| Formula | Symmetry | Case | Functional | Remark | Volume [A^3/atom] | observed |
|---|---|---|---|---|---|---|
| BaAl2O4 | C2, #5 | uniaxially strained by -3.6% along [001] | DFT (PBEsol) | - | 15 | unstrained BaAl2O4 (P6322): volume = 14.82 Å³/atom (diffraction) |
| BaIn2Se2Te2 | Cccm, #66 | - | r2SCAN+D3(BJ)-ATM | - | 35 | - |
| AlScO3 | P21/m, #11 | - | PET-OMat-S (machine-learned potential) | - | 11 | AlScO3 (Pnma): volume = 9.30 Å³/atom (283 K, diffraction) |
| CaH2 | P42/mnm, #136 | - | TPSS | - | 16 | CaH2 (Pnma): volume = 12.23 Å³/atom (293 K, diffraction) |
| Rb2AgAlI6 | Fm-3m, #225 | - | DFT (PBEsol) | - | 37 | - |
| HfMoGe | Pnma, #62 | +1% (010) biaxial strain | BLYP | - | 18 | - |
| ordered LaSb0.5As0.5 | P4/mmm, #123 | - | DFT (PBEsol) | - | 31 | - |
| BaCa2C3N6 | C2/m, #12 | - | DFT-LDA | - | 15 | - |
| Pd6CuAg2Zn3 | P-1, #2 | - | SG4 | - | 14 | - |
| ScRhPtSn | I-4m2, #119 | - | rev-vdW-DF2 | - | 17 | - |
| Ni2B | I4/mcm | at 1.5 GPa | PET-MAD-S 1.6 (machine-learned potential) | - | 9 | Ni2B (I4/mcm) at ambient pressure: volume = 8.82 Å³/atom (diffraction) |
| Na4AgI5 | Immm | - | rev-vdW-DF2 | - | 32 | - |
| Pb3Sn3S4Se2 | P3m1, #156 | uniaxially strained by +1% along [0001] | DFT (PBEsol) | - | 26 | - |
| La4N2Te3 | C2/c, #15 | - | r2SCAN+SOC | - | 29 | - |
| Y2Hf2O7 | C2/m | - | BLYP | - | 17 | - |
| Mg2SnGeO6 | R3 | - | DFT (PBEsol) | - | 11 | - |
| Mg2SnPbS2Se2 | Cm, #8 | - | DFT (PBEsol) | - | 23 | - |
| LaYRu2Co2B4 | C222, #21 | uniaxially strained by +1.5% along [100] | rev-vdW-DF2 | - | 14 | - |
| MgSn3O4 | Amm2 | - | DFT-LDA | - | 17 | - |
| SnGe2C | R3m, #160 | -2% (0001) biaxial strain | DFT (PBEsol) | - | 19 | - |
| In2SnPb | I-4m2, #119 | uniaxially strained by -1% along [010] | PET-OMAD-S (machine-learned potential) | doubtful: it relaxed to a cell whose proportions differ from the given one's by over 8% | 27 | - |
| SnPtO4 | I41md, #109 | - | DFT (PBEsol) | - | 11 | - |
| lime (CaO) | - | uniaxially strained by +0.8% along [110] | DFT-LDA | - | 13 | unstrained CaO (Fm-3m): volume = 13.97 Å³/atom (293 K, diffraction) |
| ordered Sn0.125Ge0.25Si0.625 | Pmm2, #25 | - | r2SCAN meta-GGA | - | 22 | - |